{"compound": "Ag3Au2Bi2In5", "space_group": "Cm", "method": "GGA-PBEsol", "mean density of states in a window of roughly ±0.4 eV centred on EF [states/eV per atom]": 0.368}
{"compound": "anti-Ruddlesden-Popper OSb2Sr4", "space_group": "I4/mmm", "method": "GGA-PBEsol", "directionally averaged hole effective mass (harmonic mean) [m_e]": 0.259, "GH [GPa]": 29.77, "polycrystalline Young's modulus (Hill) [GPa]": 73.25, "elastic tensor component C11 [GPa]": 95.10, "elastic tensor component C12 [GPa]": 21.42}
{"compound": "ordered Sc0.5Al0.5N", "space_group": "P3m1", "method": "PET-OMat-S (machine-learned potential)", "elastic tensor component C44 [GPa]": 63.42, "VRH Poisson's ratio": 0.326, "longitudinal sound velocity vl (polycrystalline) [km s⁻¹]": 8.508, "shear sound speed (polycrystalline) [km s⁻¹]": 4.324, "Debye temperature (elastic) [K]": 620.2}
{"compound": "CGeSn2", "space_group": "P-4m2", "method": "PET-OMAD-S (machine-learned potential)", "lowest zone-center optical phonon frequency (negative if imaginary) [cm^-1]": 36.70}
{"compound": "MgS2Sn", "space_group": "P4mm", "method": "GW (G₀W₀@PBEsol)", "calculated smallest valence-to-conduction band gap at the same k-point [eV]": 1.962}
{"compound": "HfMgO6PbSr", "space_group": "Pmm2", "system": "on the lattice of SrMgHfTiO6", "method": "GGA-PBEsol", "remark": "doubtful", "directionally averaged hole effective mass (harmonic mean) [m_e]": 1.232}
{"compound": "ZrTi3O8", "space_group": "C222", "system": "+1.6% biaxial strain in the (010) plane", "method": "GGA-PBE", "a [angstrom]": 5.531, "unit cell dimension b [angstrom]": 9.802, "cell parameter along the c axis [angstrom]": 5.539, "volumetric mass density [g/cm^3]": 4.013, "average distance from each atom to its closest neighbor [angstrom]": 1.976, "minimum first-shell distance around O [angstrom]": 1.945}
{"compound": "NbSbTe4", "space_group": "P-6m2", "system": "+2.4% uniaxial strain along [1-100]", "method": "r²SCAN", "calculated bandgap energy [eV]": 0.00}
{"compound": "ordered GaTe0.25Se0.75", "space_group": "P3m1", "system": "+2.4% uniaxial strain along [11-20], other dimensions held", "method": "PBE+rVV10L", "remark": "doubtful: the gap is so narrow that the bands may be inverted", "directionally averaged hole effective mass (harmonic mean) [m_e]": 0.101}
{"compound": "ordered Ga0.25Al0.75N", "space_group": "Cm", "system": "-1.5% biaxial strain in the (001) plane", "method": "GGA-PBEsol", "a [angstrom]": 11.28, "unit cell dimension b [angstrom]": 3.083, "cell parameter along the c axis [angstrom]": 5.441, "volumetric mass density [g/cm^3]": 4.093, "average distance from each atom to its closest neighbor [angstrom]": 1.884, "minimum first-shell distance around N [angstrom]": 1.872}
{"compound": "ordered Ga0.5Al1.5O3", "space_group": "R-3", "experiment": "Ga0.5Al1.5O3 (alloy, R-3c): band gap = 7.88 eV (film, XPS energy-loss onset)", "method": "GW (G₀W₀@PBE)", "calculated smallest valence-to-conduction band gap at the same k-point [eV]": 7.574}
{"compound": "CdHgZn2S4", "space_group": "Cm", "system": "-3.6% biaxial strain in the (010) plane", "method": "PET-OMat-S+D3(BJ) (machine-learned potential)", "cell volume per atom [Å³/atom]": 21.7}
{"compound": "YGa5N6", "space_group": "P-3m1", "method": "WC", "conduction-band effective mass [m_e]": 0.24}
{"compound": "AuCuSn", "space_group": "I4/mmm", "system": "-4.5% biaxial strain in the (110) plane", "method": "GGA-PBE", "cell volume per atom [Å³/atom]": 18.5}
{"compound": "AsGaInP", "space_group": "Pmm2", "method": "HSE06+SOC", "calculated smallest valence-to-conduction band gap at the same k-point [eV]": 1.103}
{"compound": "Co5Pd", "space_group": "R32", "system": "-3% uniaxial strain along [1-100]", "method": "LDA", "calculated bandgap energy [eV]": 0.00}
{"compound": "H2INaO2", "space_group": "Cmcm", "system": "on the lattice of NaIO2F2", "method": "GGA-PBEsol", "average distance from each atom to its closest neighbor [angstrom]": 1.938, "average distance from the H site to its first coordination shell [angstrom]": 1.858}
{"compound": "Cu3Ni3Sn2", "space_group": "Pm", "system": "+3% biaxial strain in the (001) plane, other dimensions held", "method": "PET-OMat-S (machine-learned potential)", "elastic strain energy [meV/atom]": 21.44, "average in-plane normal stress (+ tensile, − compressive) [GPa]": 7.706}
{"compound": "NbZrO4", "space_group": "P4/mmm", "system": "+1.2% uniaxial strain along [110]", "method": "GGA-PBE", "cell volume per atom [Å³/atom]": 10.9}
{"compound": "GaInO6Sc2", "space_group": "R3", "system": "-0.75% biaxial strain in the (0001) plane", "method": "PET-OMat-S (machine-learned potential)", "elastic strain energy [meV/atom]": 1.344, "average in-plane normal stress (+ tensile, − compressive) [GPa]": -2.550}
{"compound": "wurtzite CdSe", "space_group": "P63mc", "method": "r²SCAN", "remark": "without LO-TO splitting", "top zone-centre optical mode [cm^-1]": 184}
{"compound": "ordered Ta0.25Nb0.75Se2", "space_group": "P2/m", "method": "r²SCAN", "volumetric mass density [g/cm^3]": 6.721, "average distance from each atom to its closest neighbor [angstrom]": 2.558, "a [angstrom]": 5.886, "unit cell dimension b [angstrom]": 3.490, "cell parameter along the c axis [angstrom]": 13.13, "lattice angle β of the conventional cell [degrees]": 90.09}
{"compound": "Ag2CoCu", "space_group": "Pmm2", "system": "at 12 GPa", "method": "LDA", "magnetic moment [μB per atom]": 0.40}
{"compound": "ordered AlSe0.5S0.5", "space_group": "P-6m2", "method": "PBE+D3(BJ)", "directionally averaged hole effective mass (harmonic mean) [m_e]": 0.514, "GH [GPa]": 19.76, "polycrystalline Young's modulus (Hill) [GPa]": 49.35, "elastic tensor component C11 [GPa]": 102.0, "elastic tensor component C12 [GPa]": 27.10}